Simulation summary

Crystal  Symmetry  Case  lab value  Theory  Remark  Result
monoclinic MnI$_2$  C2/m  constrained to the MnAt$_2$ lattice  -  r²SCAN+D3(BJ)  -  mean NN distance 2.931 Å; mean bond length between the I site and its 3 nearest neighbours 2.936 Å
tetragonal Ga$_2$Te$_5$  I4/m  +3.38% shear, axes [001] and [100]  -  AM05  doubtful  electron effective mass m* 0.16 m0
Pd2AuTe6  P-31m, trigonal  -  -  PET-OMat-S (machine-learned potential)  -  V/N 26 Å³/atom
rock-salt SrO  Fm-3m  -  C44 = 55.6 GPa (rocksalt), Poisson's ratio = 0.235 (isotropic average of measured elastic constants), longitudinal speed of sound = 5.674 km/s (rock salt, single crystal, 300 K, Hill average from single-crystal constants, ultrasonic pulse), transverse speed of sound = 3.43 km/s (rock salt, polycrystal), Debye temperature = 438.1 K (rock salt, 298 K, from elastic constants, Hill average of single-crystal elastic constants, ultrasonic pulse)  r2SCAN meta-GGA  -  C$_{44}$ 54.81 GPa; Poisson's ratio ν$_H$ in the Hill approximation 0.236; longitudinal sound speed in the polycrystalline material 5.902 km/s; transverse elastic wave velocity in the polycrystal 3.469 km/s; Debye temperature (elastic) 442.8 K
TiGa7  Fm-3m  +0.5% biaxial strain in the (001) plane  -  MACE-MPA-0 (machine-learned potential)  -  V/N 17 Å³/atom
monoclinic BaSrMgGa$_2$Sb$_4$  Cm  -  -  r2SCAN meta-GGA  -  theoretical density 5.518 g/cm^3; mean NN distance 2.925 Å; unit-cell edge length a 16.64 Å; b-axis length 4.846 Å; c-axis lattice parameter 7.021 Å; angle β between the conventional lattice vectors a and c 111.4 deg
triclinic C$_{12}$H$_{14}$MnN$_4$O$_{14}$  P$\bar{1}$  at 1.5 gigapascals  -  HSE06 hybrid DFT  -  total magnetic moment per atom 0.1 Bohr magnetons per atom
CdIn2SiO6  R3  +3% uniaxial strain along [0001]  -  DFT (PBEsol)  -  energy relative to the unstrained structure 5.928 meV per atom; uniaxial stress σ (positive in tension) 5.871 GPa